{"compound": "Ca6GeO8", "space_group": "Fm-3m, no. 225", "method": "HSE06", "highest Γ-point phonon frequency without LO–TO splitting (HSE06) [cm⁻¹]": 550, "IR intensity of the strongest mode (HSE06) [km/mol per formula unit]": 3116, "total IR intensity per unit volume (HSE06) [km/mol per Å³]": 48.07, "HSE06-calculated ratio of the strongest infrared line's strength to the summed strength of all lines [%]": 31}
{"compound": "Sr2MnGe2O7 melilite", "method": "HSE06", "highest Γ-point phonon frequency without LO–TO splitting (HSE06) [cm⁻¹]": 864, "IR intensity of the strongest mode (HSE06) [km/mol per formula unit]": 1323, "total IR intensity per unit volume (HSE06) [km/mol per Å³]": 32.30, "HSE06-calculated ratio of the strongest infrared line's strength to the summed strength of all lines [%]": 22}
{"compound": "HfZrSeS5", "space_group": "Pm", "method": "HSE06+D3", "remark": "relaxed again to a volume 9% smaller than its try's", "highest Γ-point phonon frequency without LO–TO splitting (HSE06) [cm⁻¹]": 547, "HSE06-calculated ratio of the strongest infrared line's strength to the summed strength of all lines [%]": 36, "IR intensity of the strongest mode (HSE06) [km/mol per formula unit]": 658, "total IR intensity per unit volume (HSE06) [km/mol per Å³]": 11.27, "wavenumber of the most intense infrared band calculated with HSE06 [cm⁻¹]": 254}
{"compound": "pseudobrookite-type CoTi2O5", "method": "HSE06", "highest Γ-point phonon frequency without LO–TO splitting (HSE06) [cm⁻¹]": 793, "HSE06-calculated scattering efficiency S of the strongest Raman band above 50 cm⁻¹ [10⁻⁹ per cm and steradian]": 599.9, "total Raman scattering efficiency above 50 cm⁻¹ (HSE06, LO modes excluded) [10⁻⁹ per cm and steradian]": 2792.1, "area of the most intense Raman band as a percentage of the total spectral area (HSE06) [%]": 21}
{"compound": "Ba5Bi3F", "space_group": "I4/mcm, no. 140", "method": "HSE06", "highest Γ-point phonon frequency without LO–TO splitting (HSE06) [cm⁻¹]": 220, "HSE06-calculated scattering efficiency S of the strongest Raman band above 50 cm⁻¹ [10⁻⁹ per cm and steradian]": 6417.8, "total Raman scattering efficiency above 50 cm⁻¹ (HSE06, LO modes excluded) [10⁻⁹ per cm and steradian]": 15340.5, "area of the most intense Raman band as a percentage of the total spectral area (HSE06) [%]": 42}
{"compound": "GaAlN2", "space_group": "P3m1", "method": "HSE06", "highest Γ-point phonon frequency without LO–TO splitting (HSE06) [cm⁻¹]": 728, "IR intensity of the strongest mode (HSE06) [km/mol per formula unit]": 1408, "total IR intensity per unit volume (HSE06) [km/mol per Å³]": 90.54, "HSE06-calculated ratio of the strongest infrared line's strength to the summed strength of all lines [%]": 36}
{"compound": "CuGePS", "space_group": "R3m, no. 160", "method": "HSE06", "highest Γ-point phonon frequency without LO–TO splitting (HSE06) [cm⁻¹]": 426, "IR intensity of the strongest mode (HSE06) [km/mol per formula unit]": 383, "total IR intensity per unit volume (HSE06) [km/mol per Å³]": 9.60, "HSE06-calculated ratio of the strongest infrared line's strength to the summed strength of all lines [%]": 53, "wavenumber of the most intense infrared band calculated with HSE06 [cm⁻¹]": 361}
{"compound": "cubic HfV2O7", "space_group": "Pa-3, no. 205", "method": "HSE06", "highest Γ-point phonon frequency without LO–TO splitting (HSE06) [cm⁻¹]": 1078, "HSE06-calculated scattering efficiency S of the strongest Raman band above 50 cm⁻¹ [10⁻⁹ per cm and steradian]": 412.7, "total Raman scattering efficiency above 50 cm⁻¹ (HSE06, LO modes excluded) [10⁻⁹ per cm and steradian]": 967.4, "area of the most intense Raman band as a percentage of the total spectral area (HSE06) [%]": 43, "position of the strongest Raman peak (HSE06) [cm⁻¹]": 821}
{"compound": "Fe7Ti5O18", "space_group": "P1, no. 1", "method": "HSE06", "highest Γ-point phonon frequency without LO–TO splitting (HSE06) [cm⁻¹]": 728, "IR intensity of the strongest mode (HSE06) [km/mol per formula unit]": 2796, "total IR intensity per unit volume (HSE06) [km/mol per Å³]": 120.49, "HSE06-calculated ratio of the strongest infrared line's strength to the summed strength of all lines [%]": 7}
{"compound": "Mg3TeO6", "space_group": "R-3, no. 148", "method": "HSE06", "highest Γ-point phonon frequency without LO–TO splitting (HSE06) [cm⁻¹]": 796, "IR intensity of the strongest mode (HSE06) [km/mol per formula unit]": 1348, "total IR intensity per unit volume (HSE06) [km/mol per Å³]": 55.66, "HSE06-calculated ratio of the strongest infrared line's strength to the summed strength of all lines [%]": 22}
{"compound": "In2HfF6", "space_group": "P-3m1, no. 164", "method": "HSE06+D3", "highest Γ-point phonon frequency without LO–TO splitting (HSE06) [cm⁻¹]": 618, "HSE06-calculated ratio of the strongest infrared line's strength to the summed strength of all lines [%]": 55, "IR intensity of the strongest mode (HSE06) [km/mol per formula unit]": 2340, "total IR intensity per unit volume (HSE06) [km/mol per Å³]": 22.25, "wavenumber of the most intense infrared band calculated with HSE06 [cm⁻¹]": 434}
{"compound": "GeS2", "space_group": "Ibam, no. 72", "method": "HSE06+D3", "highest Γ-point phonon frequency without LO–TO splitting (HSE06) [cm⁻¹]": 471, "HSE06-calculated ratio of the strongest infrared line's strength to the summed strength of all lines [%]": 77, "IR intensity of the strongest mode (HSE06) [km/mol per formula unit]": 554, "total IR intensity per unit volume (HSE06) [km/mol per Å³]": 9.74, "wavenumber of the most intense infrared band calculated with HSE06 [cm⁻¹]": 344}
{"compound": "SnSiO3", "space_group": "R-3, no. 148", "method": "HSE06+D3", "highest Γ-point phonon frequency without LO–TO splitting (HSE06) [cm⁻¹]": 829, "HSE06-calculated ratio of the strongest infrared line's strength to the summed strength of all lines [%]": 46, "IR intensity of the strongest mode (HSE06) [km/mol per formula unit]": 2406, "total IR intensity per unit volume (HSE06) [km/mol per Å³]": 80.64, "wavenumber of the most intense infrared band calculated with HSE06 [cm⁻¹]": 603}
{"compound": "ZrO2", "space_group": "P42/nmc", "method": "HSE06", "highest Γ-point phonon frequency without LO–TO splitting (HSE06) [cm⁻¹]": 660, "IR intensity of the strongest mode (HSE06) [km/mol per formula unit]": 1887, "total IR intensity per unit volume (HSE06) [km/mol per Å³]": 111.45, "HSE06-calculated ratio of the strongest infrared line's strength to the summed strength of all lines [%]": 51, "wavenumber of the most intense infrared band calculated with HSE06 [cm⁻¹]": 440, "lab value": "highest zone-centre phonon = 648 cm⁻¹ (tetragonal, powder, Raman spectroscopy)"}
{"compound": "GaS", "space_group": "R3m, no. 160", "method": "HSE06+D3", "highest Γ-point phonon frequency without LO–TO splitting (HSE06) [cm⁻¹]": 376, "HSE06-calculated scattering efficiency S of the strongest Raman band above 50 cm⁻¹ [10⁻⁹ per cm and steradian]": 1999.4, "area of the most intense Raman band as a percentage of the total spectral area (HSE06) [%]": 58, "total Raman scattering efficiency above 50 cm⁻¹ (HSE06, LO modes excluded) [10⁻⁹ per cm and steradian]": 3454.3, "position of the strongest Raman peak (HSE06) [cm⁻¹]": 198, "lab value": "GaS (3-layer polytype, R3m): highest zone-centre phonon = 358.7 cm⁻¹ (nanostructure, Raman)"}
{"compound": "SrNi4O8", "space_group": "R-3m, no. 166", "method": "HSE06", "highest Γ-point phonon frequency without LO–TO splitting (HSE06) [cm⁻¹]": 678, "IR intensity of the strongest mode (HSE06) [km/mol per formula unit]": 3965, "total IR intensity per unit volume (HSE06) [km/mol per Å³]": 53.42, "HSE06-calculated ratio of the strongest infrared line's strength to the summed strength of all lines [%]": 45, "wavenumber of the most intense infrared band calculated with HSE06 [cm⁻¹]": 516}
{"compound": "In2GeTe", "space_group": "I-42d, no. 122", "method": "HSE06+D3", "highest Γ-point phonon frequency without LO–TO splitting (HSE06) [cm⁻¹]": 259}
{"compound": "chalcopyrite AgAlSe2", "method": "HSE06", "highest Γ-point phonon frequency without LO–TO splitting (HSE06) [cm⁻¹]": 362, "HSE06 Raman efficiency of the most intense line between 150 and 450 cm⁻¹ [10⁻⁹ per cm and steradian]": 734.7, "total Raman scattering efficiency in the 150–450 cm⁻¹ range (HSE06, LO modes excluded) [10⁻⁹ per cm and steradian]": 838.0, "integrated intensity of the strongest Raman peak between 150 and 450 cm⁻¹ relative to the whole spectrum (HSE06) [%]": 56, "HSE06 phonon frequency ω of the strongest Raman-active mode with 150 < ω < 450 cm⁻¹ [cm⁻¹]": 173}
{"compound": "Cu2Ga2Te3Se", "space_group": "C2, no. 5", "method": "HSE06", "highest Γ-point phonon frequency without LO–TO splitting (HSE06) [cm⁻¹]": 227, "IR intensity of the strongest mode (HSE06) [km/mol per formula unit]": 315, "total IR intensity per unit volume (HSE06) [km/mol per Å³]": 4.97, "HSE06-calculated ratio of the strongest infrared line's strength to the summed strength of all lines [%]": 30, "wavenumber of the most intense infrared band calculated with HSE06 [cm⁻¹]": 223}
{"compound": "Suzuki-type Li6MgBr8", "space_group": "Fm-3m, no. 225", "method": "HSE06", "highest Γ-point phonon frequency without LO–TO splitting (HSE06) [cm⁻¹]": 350, "IR intensity of the strongest mode (HSE06) [km/mol per formula unit]": 4004, "total IR intensity per unit volume (HSE06) [km/mol per Å³]": 14.79, "HSE06-calculated ratio of the strongest infrared line's strength to the summed strength of all lines [%]": 81, "wavenumber of the most intense infrared band calculated with HSE06 [cm⁻¹]": 138}
{"compound": "GeSbTe3", "space_group": "R-3, no. 148", "method": "HSE06+D3", "highest Γ-point phonon frequency without LO–TO splitting (HSE06) [cm⁻¹]": 303, "HSE06-calculated ratio of the strongest infrared line's strength to the summed strength of all lines [%]": 52, "IR intensity of the strongest mode (HSE06) [km/mol per formula unit]": 972, "total IR intensity per unit volume (HSE06) [km/mol per Å³]": 12.43, "wavenumber of the most intense infrared band calculated with HSE06 [cm⁻¹]": 87}
{"compound": "AgCuZnSiTe4", "space_group": "I-4, no. 82", "method": "HSE06", "highest Γ-point phonon frequency without LO–TO splitting (HSE06) [cm⁻¹]": 358, "IR intensity of the strongest mode (HSE06) [km/mol per formula unit]": 459, "total IR intensity per unit volume (HSE06) [km/mol per Å³]": 4.85, "HSE06-calculated ratio of the strongest infrared line's strength to the summed strength of all lines [%]": 41, "wavenumber of the most intense infrared band calculated with HSE06 [cm⁻¹]": 334}
{"compound": "Eu2AsCl", "space_group": "R-3m, no. 166", "method": "HSE06", "highest Γ-point phonon frequency without LO–TO splitting (HSE06) [cm⁻¹]": 164, "HSE06-calculated scattering efficiency S of the strongest Raman band above 50 cm⁻¹ [10⁻⁹ per cm and steradian]": 2350.6, "total Raman scattering efficiency above 50 cm⁻¹ (HSE06, LO modes excluded) [10⁻⁹ per cm and steradian]": 2589.4, "area of the most intense Raman band as a percentage of the total spectral area (HSE06) [%]": 91, "position of the strongest Raman peak (HSE06) [cm⁻¹]": 118}
{"compound": "Sr2Ca2Sb2O", "space_group": "I4/mmm, no. 139", "method": "HSE06", "highest Γ-point phonon frequency without LO–TO splitting (HSE06) [cm⁻¹]": 299, "HSE06-calculated scattering efficiency S of the strongest Raman band above 50 cm⁻¹ [10⁻⁹ per cm and steradian]": 260.5, "total Raman scattering efficiency above 50 cm⁻¹ (HSE06, LO modes excluded) [10⁻⁹ per cm and steradian]": 526.0, "area of the most intense Raman band as a percentage of the total spectral area (HSE06) [%]": 50, "position of the strongest Raman peak (HSE06) [cm⁻¹]": 121}
{"compound": "double perovskite Sr2CuTeO6", "method": "HSE06", "highest Γ-point phonon frequency without LO–TO splitting (HSE06) [cm⁻¹]": 761, "IR intensity of the strongest mode (HSE06) [km/mol per formula unit]": 1939, "total IR intensity per unit volume (HSE06) [km/mol per Å³]": 53.09, "HSE06-calculated ratio of the strongest infrared line's strength to the summed strength of all lines [%]": 29, "lab value": "highest zone-centre phonon = 750.6 cm⁻¹ (polycrystal, 295 K, Raman)"}
{"compound": "Ti2V4O9", "space_group": "P-3c1", "method": "HSE06", "highest Γ-point phonon frequency without LO–TO splitting (HSE06) [cm⁻¹]": 708, "IR intensity of the strongest mode (HSE06) [km/mol per formula unit]": 7519, "total IR intensity per unit volume (HSE06) [km/mol per Å³]": 143.49, "HSE06-calculated ratio of the strongest infrared line's strength to the summed strength of all lines [%]": 34, "wavenumber of the most intense infrared band calculated with HSE06 [cm⁻¹]": 443}
{"compound": "MgRu2O6", "space_group": "P42/mnm", "method": "HSE06", "highest Γ-point phonon frequency without LO–TO splitting (HSE06) [cm⁻¹]": 826, "IR intensity of the strongest mode (HSE06) [km/mol per formula unit]": 6476, "total IR intensity per unit volume (HSE06) [km/mol per Å³]": 194.35, "HSE06-calculated ratio of the strongest infrared line's strength to the summed strength of all lines [%]": 35}
{"compound": "FeTiO3", "space_group": "P-1, no. 2", "method": "HSE06", "highest Γ-point phonon frequency without LO–TO splitting (HSE06) [cm⁻¹]": 706, "HSE06-calculated scattering efficiency S of the strongest Raman band above 50 cm⁻¹ [10⁻⁹ per cm and steradian]": 1649.8, "total Raman scattering efficiency above 50 cm⁻¹ (HSE06, LO modes excluded) [10⁻⁹ per cm and steradian]": 3063.6, "area of the most intense Raman band as a percentage of the total spectral area (HSE06) [%]": 54, "position of the strongest Raman peak (HSE06) [cm⁻¹]": 706, "lab value": "FeTiO3 (ilmenite, R-3): highest zone-centre phonon = 681.7 cm⁻¹ (300 K, Raman spectroscopy)"}
{"compound": "Cu2ZnSiSeS3", "space_group": "Cm, no. 8", "method": "HSE06", "highest Γ-point phonon frequency without LO–TO splitting (HSE06) [cm⁻¹]": 506, "IR intensity of the strongest mode (HSE06) [km/mol per formula unit]": 537, "total IR intensity per unit volume (HSE06) [km/mol per Å³]": 14.08, "HSE06-calculated ratio of the strongest infrared line's strength to the summed strength of all lines [%]": 25}
{"compound": "CdGaAsS", "space_group": "R3m, no. 160", "method": "HSE06", "highest Γ-point phonon frequency without LO–TO splitting (HSE06) [cm⁻¹]": 314, "IR intensity of the strongest mode (HSE06) [km/mol per formula unit]": 389, "total IR intensity per unit volume (HSE06) [km/mol per Å³]": 11.95, "HSE06-calculated ratio of the strongest infrared line's strength to the summed strength of all lines [%]": 34}
{"compound": "RbNiAsO4", "space_group": "R-3, no. 148", "method": "HSE06", "highest Γ-point phonon frequency without LO–TO splitting (HSE06) [cm⁻¹]": 893, "IR intensity of the strongest mode (HSE06) [km/mol per formula unit]": 1191, "total IR intensity per unit volume (HSE06) [km/mol per Å³]": 27.94, "HSE06-calculated ratio of the strongest infrared line's strength to the summed strength of all lines [%]": 39, "wavenumber of the most intense infrared band calculated with HSE06 [cm⁻¹]": 758}
{"compound": "LiPbCl3", "space_group": "Cmc21", "method": "HSE06+D3", "highest Γ-point phonon frequency without LO–TO splitting (HSE06) [cm⁻¹]": 370, "HSE06-calculated ratio of the strongest infrared line's strength to the summed strength of all lines [%]": 21, "IR intensity of the strongest mode (HSE06) [km/mol per formula unit]": 254, "total IR intensity per unit volume (HSE06) [km/mol per Å³]": 9.35}